Task: estimate the Hartree-Fock result for Ni2SiO4 (Fd-3m) (remark: without LO-TO splitting).
Answer: maximum zone-center phonon frequency (no LO-TO splitting) 907 1/cm
Measurements on it find a highest zone-centre phonon of 849 cm⁻¹ (spinel, Raman).

Task: estimate the SevenNet-0+D3(BJ) (machine-learned potential) result for Ti<sub>3</sub>SeO<sub>5</sub> (P31m) (remark: without LO-TO splitting).
Answer: maximum zone-center phonon frequency (no LO-TO splitting) 522 1/cm

Q: What does r²SCAN give for Ti<sub>2</sub>BTe (R-3m) (in the Hf<sub>2</sub>BTe lattice) (remark: without LO-TO splitting)?
A: The maximum zone-center phonon frequency (no LO-TO splitting) is 453 1/cm.

Task: estimate the GGA-PBEsol result for Pt<sub>5</sub>Ag (Cmmm) (remark: without LO-TO splitting).
Answer: maximum zone-center phonon frequency (no LO-TO splitting) 202 1/cm